Simulation summary

CdS3Zn2 (Cc, #9), at 4 GPa by r2SCAN => average volume per atom 20.3 A^3/atom
Pt2HfGe2 (I4/mmm) by PBEsol => average volume per atom 17.0 A^3/atom
Au2HfPt (P4/mmm, #123) by HSE12s => average volume per atom 17.8 A^3/atom
Al2Ga2InN5 (Imm2, #44) by PBEsol => average volume per atom 11.7 A^3/atom
vanadium ditelluride (P-6m2, #187) by r2SCAN+rVV10 => average volume per atom 27.0 A^3/atom; vs measured: VTe2 (C2/m): volume = 24.47 Å³/atom (diffraction)
V4Se3S5 (Cm) by vdW-DF2 => average volume per atom 21.6 A^3/atom
AgAuCl6 (R-3, #148), -0.5% biaxial strain parallel to (0001) by LDA => average volume per atom 21.1 A^3/atom
YInAl2N4 (I-4), +3% biaxial strain in the (001) plane by B3PW91 => average volume per atom 13.3 A^3/atom
Pb2LaNbO6 (I4/m) by r2SCAN => average volume per atom 15.4 A^3/atom
1T-tantalum diselenide, uniaxial strain ε = +1% along [1-100] by r2SCAN+D3(BJ) => average volume per atom 22.1 A^3/atom; vs measured: unstrained TaSe2 (P63/mmc): volume = 21.67 Å³/atom (diffraction)
sodium magnesium phosphate (I-4, #82), at 20 GPa by PBEsol => average volume per atom 10.9 A^3/atom; vs measured: NaMgPO4 (P212121) at ambient pressure: volume = 10.93 Å³/atom (diffraction)
CaC2-III (C2/m) by r2SCAN => average volume per atom 16.2 A^3/atom; vs measured: CaC2 (P-1): volume = 16.32 Å³/atom (diffraction)
InGaBi2 (I-42d) by PET-MAD-S 1.6 (machine-learned potential) => average volume per atom 35.1 A^3/atom
InPtY2 (P4/mmm, #123) by PBEsol => average volume per atom 23.1 A^3/atom
chalcopyrite copper aluminum disulfide (I-42d, #122) by LDA => average volume per atom 17.6 A^3/atom; vs measured: volume = 18.57 Å³/atom (diffraction)
LaPt2SrZn2 (P-3m1, #164) by HSE06 => average volume per atom 23.5 A^3/atom
zirconium germanate (Cmmm, #65) by r2SCAN => average volume per atom 11.1 A^3/atom; vs measured: ZrGeO4 (I41/a): volume = 10.41 Å³/atom (diffraction)
InSb2Sn (R-3m, #166) by LAK => average volume per atom 30.8 A^3/atom
KLi2RbTe4Zr (P2, #3) by r2SCAN => average volume per atom 35.8 A^3/atom
zinc germanium phosphide (P-4m2, #115), +3% biaxial strain parallel to (001) by r2SCAN => average volume per atom 20.5 A^3/atom; vs measured: unstrained ZnGeP2 (I-42d): volume = 20.05 Å³/atom (diffraction)
Cd3GaIn2P3Se3 (Cm, #8), -0.8% biaxial strain parallel to (010) by PBEsol => average volume per atom 25.3 A^3/atom
Mg2S3TeZn2 (P3m1, #156), at 2 GPa by SCAN => average volume per atom 22.4 A^3/atom
copper gallium oxide (I-42d, #122) by r2SCAN => average volume per atom 11.7 A^3/atom; vs measured: CuGaO2 (R-3m): volume = 11.32 Å³/atom (diffraction)
fluorite-type cobalt disilicide (Fm-3m, #225), +1% biaxial strain parallel to (111) by r2SCAN+rVV10 => average volume per atom 12.6 A^3/atom; vs measured: unstrained CoSi2 (Fm-3m): volume = 12.87 Å³/atom (diffraction)